Calculated properties

According to MS-PBEl, HfPtNiIn (110) (F-43m) (11.3 Å film) has a work function of 4.18 eV. At the PBEsol+DMFT level, Mo2WNi3P3 (Amm2) shows a largest lasting moment of a d shell in the paramagnet of 0.167 μB, a largest instantaneous moment of a d shell of 1.753 μB and a mass enhancement of the quasiparticles of 1.152. According to r2SCAN, magnesium metagermanate (MgGeO3) (Cm) has a formation energy of -2.16 eV per atom. Experiment gives MgGeO3 (phase not stated) a formation enthalpy of -1208.3 kJ/mol (298 K). At the EV93 level, the (110) surface of Pb2SeTe (P2/m) (7.7 Å film) shows a calculated smallest direct gap of 1.133 eV. In the lab, bulk PbSe0.5Te0.5 (alloy, Fm-3m) shows a band gap of 0.3 eV (300 K, optical gap). At the evGW@r2SCAN level, Sb2Te2Se3 (C2/m) (remark: doubtful) shows a calculated band gap of 0.60 eV. According to r2SCAN, the (010) facet of potassium hexafluoroarsenate (KAsF6) (C2/m) (3.8 Å film) has a surface energy of 0.09 J/m². According to r2SCAN, In2GaTe3 (110) (I4/mmm) (6.1 Å film) has a surface energy of 0.14 J/m². At the PBEsol level, an Al-on-Si substitution in lithium metasilicate (Li2SiO3) (Cmc2_1) (1 in 6) shows a substitution energy of 2.84 eV. According to r2SCANh, a Ge-on-Zn substitution in zinc telluride (ZnTe) (P6_422) (1 in 12) has a calculated widest gap near the Fermi level of 1.280 eV and a calculated gap between filled and empty levels of 1.280 eV. In the lab, undoped ZnTe (phase not stated) shows a band gap of 2.25 eV (direct, mainly room-temperature values). At the PBEsol level, NiCuSn2 (Pmma) shows a density of states within about 0.4 eV of the Fermi level of 0.504 states/eV per atom. According to PET-OMat-S (machine-learned potential), RuRh3 (P6_3/mmc) has a formation energy of 0.04 eV per atom. At the TM level, a Pt-on-Ni substitution in Hf2NiAsP (P6_3/mmc) (1 in 6) (remark: doubtful: it includes the strain energy of another functional's geometry) shows a substitution energy of 0.60 eV. At the PET-OMat-S (machine-learned potential) level, Cs2PtCl2Br2 (Pmm2) shows a formation energy of -1.43 eV per atom. According to PBEsol, Ti4Ru2Fe4Ir2Zn3Ga (Fmm2) has a mean distance from Zn to its 8 nearest neighbours of 2.568 Å. According to r2SCAN, a Pb-on-Zn substitution in kesterite copper zinc germanium sulfide (1 in 5) has a lattice constant a of 5.338 Å, a lattice constant c of 10.73 Å, a mean distance from the doped site to its 4 nearest neighbours of 2.758 Å and a change in volume per atom of 3.127 %. At the PBEsol+U level, scheelite-type uranium(IV) silicate (remark: doubtful) shows a density of states within about 0.4 eV of the Fermi level of 0.311 states/eV per atom and a spin polarisation near the Fermi level of 100 %. According to r2SCAN, La2ScRh4Ge3 (C222) has a lattice constant a of 5.928 Å, a lattice constant b of 5.930 Å and a lattice constant c of 10.87 Å. According to PBEsol, ZnIn8 (I4/mmm) has a lowest optical phonon at the zone centre (negative if imaginary) of 24.56 cm⁻¹. At the sX-LDA level, a (010) thin film of strontium metatantalate (SrTa2O6) (about 8 Å thick (on the ordered crystal's own axes), with Sb for the outermost Ta) shows an ionization energy of 8.06 eV. According to HSE06, neutral C at an interstitial site in SrAg2Zn (R-3m) (32-atom cell, from the pure elements) (remark: doubtful: it includes the strain energy of another functional's geometry) has a formation energy of 3.21 eV. According to r2SCAN, an Ir-on-Pt substitution (14-fold site) in Fe3Co3Pt2Ni2 (Pm) (1 in 6) has a density of states within about 0.4 eV of the Fermi level of 0.653 states/eV per atom, a spin polarisation near the Fermi level of -58.41 %, a net spin moment of the cell of 50.17 μB and a largest spin moment on one atom of 3.020 μB. At the r2SCAN+D3(BJ)-ATM+SOC level, ZrPd2Si2 (010) (Cmc2_1) (11.2 Å film) shows a calculated band gap of 0.00 eV. At the r2SCAN level, InGa3P3Sb (Cm) shows a volume of 23.6 Å³ per atom. At the optB86b-vdW level, a neutral Ge vacancy defect in Li2CaGe (Fm-3m) (64-atom cell, from the pure elements) (remark: doubtful: it includes the strain energy of another functional's geometry) shows a formation energy of 4.24 eV.